{"compound": "GaIn3Br3", "space_group": "Pm-3m, #221", "system": "Sn substitutional on Ga (SnGa), 1/4 substitution", "method": "DFT-LDA", "substitution energy [eV]": -0.62}
{"compound": "CuCaP", "space_group": "P63/mmc, #194", "system": "Zn substitutional on Cu (ZnCu), 1/8 substitution", "method": "DFT (PBE)", "substitution energy [eV]": 0.65}
{"compound": "zinc blende ZnTe", "method": "DFT (PBE)", "calculated widest gap near the Fermi level [eV]": 1.068, "calculated gap between filled and empty levels [eV]": 1.068, "lab value": "band gap = 2.2 eV (sphalerite)"}
{"compound": "rock salt HfN", "space_group": "Fm-3m, #225", "system": "neutral N vacancy defect (VN), 32-atom supercell, N-rich conditions", "method": "DFT (PBE)", "formation energy [eV]": 3.06}
{"compound": "Al3InC3", "space_group": "P-6m2, #187", "system": "neutral C vacancy defect (VC) (4-fold site), 28 atoms per supercell", "method": "WC", "density of states within about 0.4 eV of the Fermi level [states/eV per atom]": 0.192}
{"compound": "NbNaO3", "space_group": "R3c, #161", "method": "DFT-LDA", "lattice constant a [Å]": 5.422, "lattice constant c [Å]": 13.58, "density [g/cm³]": 4.724, "mean distance from Nb to its 6 nearest neighbours [Å]": 1.978, "lab value": "a = 5.486, c = 13.73 Å (84 K, diffraction); NbNaO3 (orthorhombic, Pbcm): density = 4.55 g/cm³"}
{"compound": "CdAg2(001) surface", "space_group": "Immm, #71", "system": "13.5 Å thin film", "method": "DFT (PBEsol)", "density of states within about 0.2 eV of the Fermi level [states/eV per atom]": 0.304}
{"compound": "zinc blende CdTe", "space_group": "F-43m, #216", "method": "optB88-vdW", "volume [Å³/atom]": 36.5, "lab value": "volume = 34.01 Å³/atom (diffraction)"}
{"compound": "KCsHCl", "space_group": "P4mm, #99", "system": "neutral Cs vacancy defect (VCs), 32-atom host supercell, chemical potentials taken from the elemental phases", "method": "DFT (PBEsol)", "formation energy [eV]": 2.85}
{"compound": "L10-ordered GaMn(110) surface", "system": "5.8 Å thin film", "method": "r2SCAN meta-GGA", "work function [eV]": 4.49}
{"compound": "CoCr(110) surface", "space_group": "P4/mmm, #123", "system": "6.9 Å thin film", "method": "DFT (PBE)", "remark": "doubtful", "work function [eV]": 4.68}
{"compound": "Au3AgIn", "space_group": "P3m1", "method": "PET-MAD-S 1.6 (machine-learned potential)", "formation energy [eV/atom]": -0.06}
{"compound": "B20 NiSi(110) surface", "system": "9.6 Å thin film", "method": "SevenNet-0 (machine-learned potential)", "surface energy [J/m2]": 0.69}
{"compound": "Hg3Cd3STe5", "space_group": "Cm, #8", "system": "Au substitutional on Hg (AuHg) (site 1 of 3), 1/9 substitution", "method": "r2SCAN meta-GGA", "remark": "doubtful: it includes the strain energy of another functional's geometry", "substitution energy [eV]": 0.89}
{"compound": "BN", "space_group": "P-6m2, #187", "system": "atomically thin sheet, layer count 4", "method": "HSE06@PBE", "remark": "doubtful", "electron affinity [eV]": 1.00, "lab value": "BN (cubic, F-43m): electron affinity = -0.3 eV"}
{"compound": "ordered NaCl0.75Br0.25", "space_group": "Immm, #71", "system": "neutral Cl vacancy defect (VCl) (site 1 of 2), biaxially strained by -0.75% in the (100) plane, supercell of 32 atoms, pure-element chemical potentials", "method": "DFT (PBE)", "formation energy [eV]": 4.41}
{"compound": "AlGaNP", "space_group": "R3m, #160", "method": "r2SCAN+D3(BJ)", "calculated gap between filled and empty levels [eV]": 0.000}
{"compound": "ordered Sn0.75Si0.25(11-20) surface", "space_group": "R3m, #160", "system": "hydrogen-terminated film, 9.0 Å thick", "method": "DFT (PBE)", "electron affinity [eV]": 3.85}
{"compound": "ordered InAs0.6Sb0.4", "space_group": "Cm, #8", "method": "PET-MAD-S 1.6 (machine-learned potential)", "volume [Å³/atom]": 30.9}
{"compound": "B3P2Sb", "space_group": "P3m1, #156", "system": "neutral P vacancy defect (VP) (site 1 of 2), 24 atoms per supercell", "method": "rSCAN", "net spin moment of the cell [μB]": 1, "largest spin moment on one atom [μB]": 0.340}
{"compound": "MgCa", "system": "(11-20)-oriented slab, t_film ≈ 7 Å, surface ∥ parent {110}_cubic, outermost Ca → La", "method": "DFT (PBE)", "density of states within about 0.2 eV of the Fermi level [states/eV per atom]": 1.461}
{"compound": "CuAu-ordered Al0.5Ga0.5N", "method": "PET-OMat-S (machine-learned potential)", "bulk modulus [GPa]": 180}
{"compound": "Bi4AsTe4I(010) surface", "space_group": "C2/m, #12", "system": "6.5 Å thin film", "method": "DFT-LDA", "remark": "doubtful: the gap is so narrow that the bands may be crossed or inverted", "calculated band gap [eV]": 0.05}
{"compound": "wurtzite ZnO", "space_group": "P63mc, #186", "system": "N substitutional on O (NO), 1/18 substitution", "method": "DFT-LDA", "calculated widest gap near the Fermi level [eV]": 0.509, "calculated gap between filled and empty levels [eV]": 0.000, "lab value": "undoped ZnO (adamantine, P63mc): band gap = 3.3 eV (300 K)"}